Computed values

When CrAu2PtO6 (space group P41) is calculated with r2SCAN+U, the ΔEf is -0.90 eV per atom.
We ran r2SCAN meta-GGA on AlMnSi (space group Fdd2) and found that its ΔEf is -0.26 eV per atom.
When Al3MnN4 (space group Pm) is calculated with r2SCAN meta-GGA, the density ρ is 3.71 g cm⁻³, the formation energy with respect to competing phases is 115 meV/atom, the crystal binding energy relative to isolated atoms is 5.40 eV per atom and the density of states at the Fermi energy is 0.14 per eV per atom.
When Fe8O9(OH)6 (space group Pm) is calculated with r2SCAN+U+rVV10, the total magnetic moment per atom is 0.00 Bohr magnetons per atom.
We ran r2SCAN+rVV10 on the (012) surface of InSn2Sb (space group Pmmn) and found that its γ_surf is 0.72 J m⁻².
When TaGa2O3 (space group Pm) is calculated with r2SCAN meta-GGA, the total magnetic moment per atom is 0.00 Bohr magnetons per atom.
When HfZn3 (space group Cmcm) is calculated with r2SCAN meta-GGA, the density ρ is 9.93 g cm⁻³, the formation energy with respect to competing phases is 11 meV/atom and the density of states at the Fermi energy is 0.30 per eV per atom.
When Be2LiBO4 (space group I-4) is calculated with r2SCAN meta-GGA, the density ρ is 3.00 g cm⁻³, the formation energy with respect to competing phases is 90 meV/atom and the crystal binding energy relative to isolated atoms is 6.02 eV per atom.
We ran r2SCAN+rVV10 on V2TaZrSe6 (space group Pmc21) and found that its largest atomic magnetic moment is 2.18 μ_B, its saturation magnetic polarisation Js is 0.00 T, its unsigned degree of spin polarisation at EF is 0.00 % and its FM stabilisation energy against the most favourable competing order is -91 meV per magnetic atom.
We ran PBEsol+DMFT at 600 K on V6Sr5O18 (space group Pmmm) and found that its magnetic-ion PDOS normalized to the total DOS at the poorer DMFT gap edge (0 when the gap is absent or determined by a wide band) is 0.00 %.
When FeF3 (space group P6322) is calculated with r2SCAN+U, the largest atomic magnetic moment is 4.08 μ_B, the saturation magnetic polarisation Js is 0.00 T and the FM stabilisation energy against the most favourable competing order is -119.1 meV per magnetic atom. As measured, FeF3 (Fd-3m) has an ordered moment of 3.32 μB (for Fe, by neutron scattering). As measured, FeF3 (R-3c) has a saturation magnetisation of 0.004 T (300 K, weak net moment of antiferromagnet).
We ran r2SCAN meta-GGA on CrRhSn2 (space group Amm2) and found that its ΔEf is -0.26 eV per atom.